DFT results

| formula | space group | system | expt. | method | remark | theoretical band gap [eV] |
|---|---|---|---|---|---|---|
| La2PtCuGe4 | Amm2, orthorhombic | - | - | r2SCAN meta-GGA | - | 0.00 |
| Zr2InN | Cmcm | - | - | HSEsol | - | 0.00 |
| Fr2Zn2Te3 (010) surface | C2/m, monoclinic | 4.5 Å film | - | DFT (PBEsol) | doubtful: the cells may differ in a second way, such as a distortion that only some of them made, so their differences needn't come from the stated change | 2.08 |
| ordered Sr0.5Ca2.5Mg2 (110) surface | P4/mmm, tetragonal | 5.6 Å film | - | r2SCAN meta-GGA | - | 0.00 |
| NbPd7 (100) surface | I4/mmm, tetragonal | 9.8 Å film | - | r2SCAN+SOC | - | 0.00 |
| Pb3SnSe4 | - | slab cut parallel to the (110) plane, about 12 Å thick ({100} on the underlying cubic axes), with Cd for the outermost Sn | - | HSE06 hybrid DFT | - | 0.98 |
| PtNi3 | I4/mmm | (100) surface, 5.4 Å film | - | HSE06 hybrid DFT | - | 0.00 |
| LaCuO3 (110) surface | Pbcm, orthorhombic | 7.6 Å film | - | HISS | - | 2.71 |
| SrSiV2O8 (10-10) surface | P-3, trigonal | 9.2 Å film | - | r2SCAN meta-GGA | - | 3.13 |
| Ag2ZnIn | I4/mmm, tetragonal | - | - | HSE06 hybrid DFT | - | 0.00 |
| MnFe3Ni2 | P4mm, tetragonal | - | - | HSE06 hybrid DFT | - | 0.00 |
| AuZn5 (010) surface | P21/m, monoclinic | 16.0 Å film | - | AM05 | - | 0.00 |
| double perovskite Ba2CdTeO6 (110) surface | - | 11.8 Å film | bulk Ba2CdTeO6 (I4/m): band gap 3.3 eV (powder, diffuse reflectance) | HISS+SOC | - | 3.41 |
| MoAlSb | - | slab cut parallel to the (100) plane, about 9 Å thick | - | DFT (PBEsol) | - | 0.00 |
| Fe3NiB2 | Fmm2 | - | - | r2SCAN+rVV10 | - | 0.00 |
| InGa3Al2N6 | C2, monoclinic | - | - | DFT-LDA | - | 1.90 |
| Au2In2SnBi | Cm, monoclinic | - | - | HSE06 hybrid DFT | - | 0.00 |
| LaTiSb2 | P4/nmm | - | - | DFT (PBEsol) | - | 0.00 |
| SnGe3Pb5C | R3m, rhombohedral | - | - | DFT-LDA | - | 0.00 |
| V4Pd (010) surface | Fmmm, orthorhombic | 4.2 Å film | - | HSE06 hybrid DFT | - | 0.00 |
| MgSc2Sn2 (100) surface | P4/mbm, tetragonal | 3.7 Å film | - | DFT (PBEsol) | - | 0.00 |
| VCoSi | F-43m, cubic | - | - | GW (G₀W₀@PBE) | - | 0.89 |
| vacancy-ordered double perovskite rubidium hexachlorozirconate (111) surface | Fm-3m, cubic | 17.5 Å film | - | r2SCAN+rVV10 | - | 4.01 |
| MoSi3C4 | Cm, monoclinic | - | - | HISS | - | 0.00 |